Calculated properties

Compound  Space group  System  Method  Remark  Result  measured
α-Ti  P63/mmc  +2.4% biaxial strain in the (0001) plane  GGA-PBE  without LO-TO splitting  highest-frequency Γ mode without LO–TO splitting 201 cm-1  -
hexagonal K5AgTe3  P-62m  -  GGA-PBEsol  -  calculated minimum direct energy gap 1.178 eV  -
monoclinic In3Al2P4Sb  Cm  -  GGA-PBE  -  calculated minimum direct energy gap 0.846 eV  -
trigonal GaSc2N3  P-3m1  -  GGA-PBEsol  -  calculated VBM–CBM gap 0.69 eV  -
Mg4ZrSnO8  P2/m  -  GGA-PBEsol  -  electron effective mass 0.41 m0  -
trigonal In6As5N  P31m  -2.4% isotropic strain within the (0001) plane  GGA-PBEsol  -  atomic volume 24.7 Å^3/atom  -
orthorhombic ZrGeTe4  Cmc21  -  HSE06@PBE  -  calculated VBM–CBM gap 0.64 eV  band gap 0.5 eV (photoresponse onset)
cubic Bi2O3  Fd-3m  -  rev-vdW-DF2  -  hole effective mass (harmonic mean over directions) 3.121 m0  -
monoclinic SiGe  Cm  +3% (001) biaxial strain, out-of-plane dimension fixed  HSE  -  calculated minimum direct energy gap 0.922 eV  -
Ge5Si3  Pmm2  -1.5% uniaxial strain along [100]  MACE-MPA-0 (machine-learned potential)  -  atomic volume 21.9 Å^3/atom  -
monoclinic TiSnTe4  P2/m  +1% uniaxial deformation along [010]  PBE+D3(BJ)  -  longest Ti bond length in the first coordination shell 2.775 Å; mean transverse normal strain -0.259 %  -
NbN  P-62m  -  DFT-LDA  -  density of states N(E) averaged over approximately E_F ± 0.2 eV 0.143 states/eV per atom; energy relative to the WC-type phase 11.97 meV atom⁻¹  -
hexagonal WMoS4  P-6m2  -1.5% isotropic strain within the (0001) plane  PET-OMAD-S+D3(BJ) (machine-learned potential)  -  atomic volume 16.0 Å^3/atom  -
ScInN2  R-3m  -  GGA-PBE  -  atomic volume 12.3 Å^3/atom  -
tetragonal Ba2SnTiO6  P4/mmm  -  GGA-PBEsol  -  theoretical density 6.659 g cm⁻³; avg. NN distance r_NN 2.166 Å; lattice constant a 4.068 Å; cell parameter along the c axis 8.098 Å; mean radius of the first coordination shell around the barium site 2.864 Å  -
cubic Cd3SnS4  Pm-3m  -  MS2  doubtful: it includes the strain energy of another functional's geometry  formation energy per atom -0.49 eV/atom  -
hexagonal NbWSe4  P-6m2  -3.6% isotropic strain within the (0001) plane  GFN1-xTB (tight binding)  -  atomic volume 17.3 Å^3/atom  -
monoclinic Ga4P2AsSb  Cm  -  HSEsol  -  calculated VBM–CBM gap 0.77 eV  -
monoclinic Cd2Si2P3I3  Cm  -  rev-vdW-DF2  -  mean radius of the first coordination shell around the phosphorus site 2.573 Å  -
monoclinic Hf4Ti3N7  C2/m  -2% uniaxial deformation along [010]  DFT-LDA  -  density of states N(E) averaged over approximately E_F ± 0.4 eV 0.358 states/eV per atom  -
trigonal Ba2TiVS6  P-3m1  -  DFT-LDA  -  lattice constant a 6.575 Å; cell parameter along the c axis 5.507 Å; theoretical density 4.557 g cm⁻³; avg. NN distance r_NN 2.535 Å; smallest first-neighbour distance of titanium 2.387 Å; longest Ti bond length in the first coordination shell 2.387 Å  -
L10 PtFe  P4/mmm  -4.5% isotropic strain within the (110) plane  MEAM (force field)  not the ground state  E_strain 41.36 meV atom⁻¹; ⟨σ_∥⟩ (tension positive) -12.51 GPa  -
Ag4SbAs  P4mm  -3% uniaxial strain along [100]  r²SCAN  -  density of states N(E) averaged over approximately E_F ± 0.2 eV 0.401 states/eV per atom  -
rhombohedral LuScAl2O6  R3  -  GGA-PBEsol  -  formation energy per atom -3.36 eV/atom  -